| Crystal | Space group | Functional | Result | measured |
|---|---|---|---|---|
| loellingite FeAs$_{2}$ | - | r²SCAN | formation energy -0.14 eV/atom | formation enthalpy -86 kJ/mol (powder, high-temperature calorimetry by Stolyarova) |
| Nb3W3Mn7 | R3m | r²SCAN | magnetic moment 0.00 μB/atom | - |